Crystal	Symmetry	System	experiment	Theory	Remark	Result
TbVO₄ (terbium vanadate)	I4₁/amd, #141	-	C66 13.1 GPa	HSE06+D3	-	elastic constant C33 343 GPa; elastic constant C44 50.5 GPa; elastic constant C66 16.1 GPa
tetragonal AuBr₃Cs perovskite	-	-	-	vdW-DF-cx	-	formation energy -0.9 eV/atom
SbSeI (antimony selenoiodide)	Pnma, #62	-	SbSeI (Pnma): highest zone-centre phonon 207 cm⁻¹ (film, Raman)	r2SCAN+D3	without LO-TO splitting	highest phonon wavenumber at q = 0 (without LO–TO splitting) 220 1/cm
fcc palladium	-	-	volume 14.71 Å³/atom (diffraction)	r²SCAN	-	cell volume per atom 15 Å³ per atom
bcc tantalum metal	-	-	bulk modulus 196.3 GPa	HSE	-	bulk modulus K 204 GPa
NdTe₂ (neodymium ditelluride)	P4/nmm, #129	-	volume 29.30 Å³/atom (diffraction)	SCAN	-	cell volume per atom 31 Å³ per atom
Li₂GeO₃ (lithium metagermanate)	Cmc2₁, #36	at the r2SCAN+D4 geometry	refractive index 1.73 (orthorhombic, at 589 nm)	r²SCAN	of the electrons alone, at long wavelengths	refr. index 1.69; Δn 0.0352
K₂S₅Sn₂	C2/c, #15	-	-	r²SCAN	-	unit-cell edge length a 11.137 angstrom; length of lattice vector b 7.843 angstrom; unit-cell edge length c 11.696 angstrom; lattice angle β 108.30 degrees
Cs2Cd3Te4	Ibam	on the r2SCAN+rVV10 structure	band gap 2.45 eV (direct)	DD-r2SCANH with spin-orbit coupling	-	calculated minimum direct band gap 2.84 eV
antifluorite dipotassium oxide	Fm3̄m, #225	-	formation enthalpy -363.2 kJ/mol (antifluorite, 298 K)	GGA-PBEsol	-	formation energy -1.1 eV/atom
SrB₆ (strontium hexaboride)	Pm3̄m, #221	HSE06-optimized structure	band gap 1.15 eV (cubic hexaboride, single crystal, ARPES)	QSGW with the vertex	-	calculated minimum direct band gap 0.85 eV
vacancy-ordered double perovskite rubidium hexabromostannate	Fm3̄m, #225	-	-	HSE	-	calculated VBM–CBM gap 2.6 eV
K₃NaSe₈Sn₃	P4/nbm, #125	r2SCAN+rVV10 optimized structure	-	GLLB-SC	-	calculated minimum direct band gap 2.97 eV
KSb	P21/c	on the r2SCAN+rVV10 structure	band gap 0.9 eV	G0W0@r2SCAN	-	calculated VBM–CBM gap 1.6 eV
NaBH4	P42/nmc	-	bulk modulus 22.2 GPa (tetragonal)	r2SCAN+D4	-	bulk modulus K 23 GPa
K2EuGeSe5	P21/c	-	volume 29.22 Å³/atom (167 K, diffraction)	BLYP	it relaxed far from the starting structure	cell volume per atom 33 Å³ per atom
monoclinic TlGaSe2	C2/c	-	band gap 1.93 eV	BLYP	it relaxed far from the starting structure	calculated VBM–CBM gap 1.4 eV
MnBr₂ (manganese bromide)	P3̄m1, #164	-	ordered moment 5 μB (trigonal, for Mn, 1.35 K)	r²SCAN	-	spin moment of manganese 4.52 μB
LiYF₄ (yttrium lithium fluoride)	I4₁/a, #88	-	volume 11.93 Å³/atom (diffraction)	vdW-DF3-opt2	-	cell volume per atom 12 Å³ per atom
A15 SnV₃	-	-	-	r2SCAN+D4	in its own antiferromagnetic order	net magnetic moment μ 0.0 μ_B/atom
post-perovskite CaO₃Pt	-	-	-	PBE0	-	rigidity modulus μ of the isotropic aggregate 83.2 GPa; polycrystalline Young's modulus E 215 GPa; isotropic Poisson ratio ν 0.291; elastic constant C11 394 GPa; elastic constant C12 97.7 GPa; elastic constant C13 63.8 GPa
Na₂O₁₂Se₄Zn₃	C2/c, #15	at the r²SCAN equilibrium geometry	-	HISS	-	calculated VBM–CBM gap 5.8 eV
Tl3AsS4	Pnma	-	-	r2SCAN+rVV10	-	formation energy -0.4 eV/atom
B₂₁W₅	P6₃/m, #176	-	-	revPBE	in the model cell's axes, which needn't be the real crystal's	elastic constant C11 598 GPa; elastic constant C12 106 GPa; elastic constant C13 140 GPa; elastic constant C33 518 GPa; elastic constant C44 252 GPa; elastic constant C66 246 GPa